DFT results

- Y2B4O8(C2O4) (space group P-1): r2SCAN electronic permittivity by r2SCAN 2.76
- Br4 Li1 Sc1 (space group P2, #3): r2SCAN electronic permittivity by r2SCAN 3.78
- Ba1 O3 Si1 (space group P21, #4): r2SCAN electronic permittivity by r2SCAN 2.77
- H2 O2 Pb1 (space group Fdd2, #43): r2SCAN electronic permittivity by r2SCAN 3.77
- sulvanite-type Cu3TaTe4: r2SCAN electronic permittivity by r2SCAN 8.86
- LuOF (space group P4/nmm): r2SCAN electronic permittivity by r2SCAN 3.25
- C1 Ca2 I2 N2 (space group C2/m, #12): r2SCAN electronic permittivity by r2SCAN 3.44
- Cu2WO4 (space group Fmm2): r2SCAN electronic permittivity by r2SCAN 7.55
- vacancy-ordered double perovskite Rb2PdCl6: r2SCAN electronic permittivity by r2SCAN 3.67
- C2 Ca1 O6 Zn1 (space group R32, #155): r2SCAN electronic permittivity by r2SCAN 2.87
- Bi2 F6 I1 Rb1 (space group P-3m1, #164): r2SCAN electronic permittivity by r2SCAN 3.73
- Ca1 Cl3 Cs1 (space group P63/mmc, #194): r2SCAN electronic permittivity by r2SCAN 2.62
- RbYO2 (space group R-3m): r2SCAN electronic permittivity by r2SCAN 3.45
- metamunirite (NaVO3): r2SCAN electronic permittivity by r2SCAN 3.26
- Al1 F4 Tl1 (space group C2/c, #15): r2SCAN electronic permittivity by r2SCAN 2.77
- Ag2PdCl6 (space group P-31m): r2SCAN electronic permittivity by r2SCAN 15.29
- YAgSe2 (space group P-3m1): r2SCAN electronic permittivity by r2SCAN 8.79
- β-GaSe (space group P63/mmc): r2SCAN electronic permittivity by r2SCAN 7.09; vs experiment: electronic permittivity 5.76 (hexagonal, along c)
- Br5 Re3 S2 (space group R3, #146): r2SCAN electronic permittivity by r2SCAN 4.72
- Ba5Ta4O15 (space group P-3m1): r2SCAN electronic permittivity by r2SCAN 4.39
- Ag2 Ba1 Ge1 S4 (space group I-42m, #121): r2SCAN electronic permittivity by r2SCAN 6.01
- S4 Sn1 Tl4 (space group P-421c, #114): r2SCAN electronic permittivity by r2SCAN 7.10
- Ba2 Ca1 O6 U1 (space group Fm-3m, #225): r2SCAN electronic permittivity by r2SCAN 3.96
- Be2 La2 O7 Ti1 (space group P-421m, #113): r2SCAN electronic permittivity by r2SCAN 3.97
- Cs1 F5 O1 W1 (space group Cm, #8): r2SCAN electronic permittivity by r2SCAN 2.29
- GeF2 (space group Cmc21): r2SCAN electronic permittivity by r2SCAN 2.34
- ScAsO4·H2O (space group C2/c, #15): r2SCAN electronic permittivity by r2SCAN 3.11
- B4 Ba1 O7 (space group C2, #5): r2SCAN electronic permittivity by r2SCAN 3.15
- Al1 Cu1 O2 (space group I-4m2, #119): r2SCAN electronic permittivity by r2SCAN 4.05; vs experiment: Al1 Cu1 O2 (R-3m): electronic permittivity 5.1 (single crystal, in the basal plane, fit to refractive-index dispersion from interference fringes)
- O3 Rh2 (space group P21/m, #11): r2SCAN electronic permittivity by r2SCAN 10.37
- Cu2MgS2 (space group P-3m1): r2SCAN electronic permittivity by r2SCAN 7.48
- CsK2Au3Sb2 (space group R-3m): r2SCAN electronic permittivity by r2SCAN 8.92